formula	space group	method	mean atomic volume [Å^3/atom]	lab value
Sc2Ir5SiB2	P4/mbm	r2SCAN	13	volume 13.06 Å³/atom (diffraction)
Ca$_{2}$MgN$_{2}$	I4/mmm, #139	r2SCAN	17	-
LiYSe$_{2}$	R$\bar{3}$m, #166	r²SCAN+rVV10	23	-
Y2FeN3	Immm	r2SCAN	13	-
rock salt scandium monosulfide	Fm$\bar{3}$m, #225	r2SCAN	18	volume 17.23 Å³/atom (diffraction)
LiBeSi	P4/nmm, #129	r2SCAN	14	-
CuAu I	-	PBEsol	14	volume 14.39 Å³/atom (diffraction)
NeRh$_{4}$P$_{12}$	Im$\bar{3}$, #204	r2SCAN	15	-